With HISS, we obtain for MgTi2Cr (P4/mmm) (on the lattice of MgTi2Mo) (remark: without LO-TO splitting) a highest Γ-point phonon frequency of 342 cm^-1.

Calculations on Al₃ScN₄ (P3m1) (biaxially strained by +1% in the (0001) plane) with DFT-HSE06 yield a theoretical minimum direct band gap of 4.291 eV.

With r²SCAN+D3(BJ), we obtain for Cu₂TeCl₆ (R-3) a wavenumber of the lowest-lying optical phonon at the Brillouin zone centre (negative if imaginary) of 57.15 cm^-1.

Calculations on CoMgGe (P4/nmm) (+1.5% biaxial strain in (001), no Poisson relaxation) with HISS yield a wavenumber of the lowest-lying optical phonon at the Brillouin zone centre (negative if imaginary) of 155.7 cm^-1.

Calculations on PdPt₂Ir (P4/mmm) with DFT-PBEsol yield a bulk modulus K of 282 GPa.

With MS-B86bl, we obtain for Ba3Ti2Se6 (I4/mmm) (remark: doubtful) a magnetization M of 0.16 μB per atom.

With DFT-HSE06, we obtain for Mn3Si (Fm-3m) (-2.4% uniaxial strain along [001]) (remark: doubtful) a V/N of 10.9 Å³ per atom. In experiments on unstrained Mn3Si (Fm-3m), the volume is 11.71 Å³/atom (diffraction).

With DFT-PBEsol, we obtain for B₅N₂P₂As (Imm2) a bulk modulus K of 210 GPa.

Calculations on AlNbSc₂C (P4/mmm) (in the Sc₂ZrAlC lattice) with DFT-PBEsol yield a near-Fermi-level density of states (DOS, window half-width ≈ 0.2 eV) of 0.566 states/eV per atom, a polarization-averaged intraband plasma energy of 3.655 eV, a Drude ħω_p (ab-plane component) of 3.273 eV, a Drude ħω_p (c-axis component) of 4.319 eV, a product of resistivity and electron mean free path, averaged over directions of 15.38 10⁻¹⁶ Ω m² and a basal-plane ρλ of 18.08 10⁻¹⁶ Ω m².

With DFT-PBEsol, we obtain for InTl₂ScCl₆ (R3) a hole effective mass (harmonic mean over directions) of 0.911 m_0, an arithmetic mean of the Voigt and Reuss shear moduli of 4.04 GPa, a polycrystalline Young's modulus (Hill) of 11.19 GPa, a second-order elastic constant C11 of 31.55 GPa and a second-order elastic constant C12 of 24.24 GPa.

With PET-OMat-S (machine-learned potential), we obtain for GaIn₂YO₆ (P-6m2) a second-order elastic constant C44 of 55.43 GPa, an isotropic Poisson ratio (VRH) of 0.352, a polycrystalline longitudinal sound velocity of 5.849 km s⁻¹, a v_t (polycrystal) of 2.794 km s⁻¹ and a Debye temperature from elastic constants of 392.3 K.

With DFT-r2SCAN, we obtain for Pt₆MoTa (P-6m2) a phonon-limited in-plane resistivity ρ_ab at 300 K of 21.43 uOhm cm, a ρ_ph(300 K) along c of 67.55 uOhm cm, an electron-phonon mass enhancement parameter λ of 0.345 and an electronic MFP λ_e (T = 300 K) of 7.410 nm.

Calculations on Ga₂AgV (P4/mmm) with rMS-RPBEl (remark: doubtful) yield an average band velocity magnitude at E_F of 3.885 10⁵ m/s.

Calculations on CsLaTe2 (R-3m) with DFT-PBEsol (remark: without LO-TO splitting) yield a highest Γ-point phonon frequency of 140 cm^-1.

Calculations on Y₂CBr₂ (R-3m) (shear strain of +3.6% between the [11-20] and [0001] directions) with HSE06+D3 (remark: without LO-TO splitting) yield a highest Γ-point phonon frequency of 523 cm^-1.

Calculations on AgMn₃Ca₂Ge₄ (C222) with DFT-HSE06 yield a near-Fermi-level density of states (DOS, window half-width ≈ 0.4 eV) of 0.260 states/eV per atom, a spin polarisation near the Fermi level of -25.25 %, a largest on-site spin moment of 4.389 μB and an energy of mixing ΔE_mix (reference states: CaAg₂Ge₂ and CaMn₂Ge₂, both in space group I4/mmm) of -15.24 meV atom⁻¹.

With HISS, we obtain for Mo₂AsP (Imm2) a V/N of 14.8 Å³ per atom.

Calculations on Ga₃Ag₂LiO₆ (C2/m) with DSH yield a theoretical minimum direct band gap of 3.428 eV.

With GFN1-xTB (tight binding), we obtain for Ga₃P₂As (P3m1) (biaxially strained by -3% in the (0001) plane) a V/N of 22.0 Å³ per atom.

With MACE-MPA-0 (machine-learned potential), we obtain for Ni₄Ta (I4/m) an arithmetic mean of the Voigt and Reuss shear moduli of 78.35 GPa, a polycrystalline Young's modulus (Hill) of 207.7 GPa, a second-order elastic constant C11 of 280.0 GPa, a second-order elastic constant C12 of 146.6 GPa, a second-order elastic constant C13 of 170.3 GPa and a second-order elastic constant C33 of 253.3 GPa.

Calculations on Cd₂La₄SrBaO₁₀ (I422) (in the BaSrLa₄Zn₂O₁₀ lattice) with DFT-PBEsol yield a theoretical bandgap energy of 2.75 eV.

With r²SCAN+SOC, we obtain for SnGe₅Se₅Te (P3m1) (under 1.5 GPa pressure) a V/N of 24.1 Å³ per atom.

Calculations on ThCs₂Cl₄IBr (Cm) with r²SCAN+D3(BJ)+SOC yield a V/N of 36.9 Å³ per atom.

Calculations on SrAuSi2P3 (P21/m) with DFT-HSE06 yield a ρ of 4.601 g/cm³, a mean nearest-neighbour distance of 2.399 Å, a cell parameter a of 4.666 Å, a b of 10.40 Å, a length of lattice vector c of 6.768 Å and a conventional-cell β of 107.7 deg.

Calculations on Rh₂SrP₂ (P3₂21) with DFT-r2SCAN yield a theoretical bandgap energy of 0.17 eV.

With DFT-r2SCAN, we obtain for Al₂VZr (P4/mmm) a V/N of 16.6 Å³ per atom.

Calculations on Be₂BaP₂ (P-3m1) with BEEF-vdW yield a heat of formation of -0.60 eV/atom.

With DFT-HSE06, we obtain for Ti₃WTa₂ (Amm2) (in the Ta₂WMo₃ lattice) a theoretical bandgap energy of 0.00 eV.

With PET-OMat-S (machine-learned potential), we obtain for Zn₇CdS₅Se₃ (P3m1) a second-order elastic constant C44 of 24.34 GPa, an isotropic Poisson ratio (VRH) of 0.299, a polycrystalline longitudinal sound velocity of 4.668 km s⁻¹, a v_t (polycrystal) of 2.501 km s⁻¹ and a Debye temperature from elastic constants of 296.0 K.

Calculations on AgLuRb₂Cl₆ (Fm-3m) with DFT-r2SCAN yield a wavenumber of the lowest-lying optical phonon at the Brillouin zone centre (negative if imaginary) of -46.19 cm^-1.

With r²SCAN+D4, we obtain for Al₅P₃As₂ (R3m) a heat of formation of -0.68 eV/atom.

With rVV10, we obtain for Hg₂Te₂SeS₃ (Cm) (remark: doubtful: the cell and its end members may not have kept one structure) an energy of mixing ΔE_mix (reference states: HgTeSe₂ and HgTeS₂, both in space group C2/m) of 4.233 meV atom⁻¹.